{"formula": "YbCu2Si2", "sg": "I4/mmm", "lab value": "bulk modulus = 168 GPa", "xc": "DFT (r2SCAN)", "bulk modulus [GPa]": 111}
{"formula": "KLaHf2S6", "sg": "C2/m", "xc": "DFT (r2SCAN)", "net magnetic moment [μB per atom]": 0.00}
{"formula": "Na2NiTiO4", "sg": "P2/c", "lab value": "Na2NiTiO4 (NaFeO2 type, R-3m): density = 4.29 g/cm³ (X-ray density)", "xc": "DFT (r2SCAN)", "density [g/cm³]": 4.33, "energy above competing phases [meV/atom]": -3, "cohesive energy [eV/atom]": 5.15}
{"formula": "Gd2SeBr2", "sg": "R-3m", "xc": "r²SCAN+rVV10", "volume [Å³ per atom]": 28.2}
{"formula": "Cs4Sc3F13", "sg": "P4/mmm", "xc": "DFT (r2SCAN)", "volume [Å³ per atom]": 19.5}
{"formula": "La2RuRhGe2", "sg": "P-4m2", "xc": "DFT (r2SCAN)", "formation energy [eV per atom]": -0.86}
{"formula": "Cu3BO3", "sg": "R-3c", "xc": "DFT (r2SCAN)", "theoretical band gap [eV]": 0.96}
{"formula": "Ba3Bi2TeO9", "sg": "C2", "xc": "HSE06 with spin-orbit coupling", "band gap with spin-orbit coupling in HSE06 [eV]": 1.76, "spin splitting at the valence edge in HSE06 [meV]": 87, "Rashba coefficient of the valence edge in HSE06 [eV Å]": 0.30, "share of the valence edge's spins on one axis in HSE06 [%]": 69, "overall share of the valence edge's spins on one axis in HSE06 [%]": 69, "spin splitting at the conduction edge in HSE06 [meV]": 10}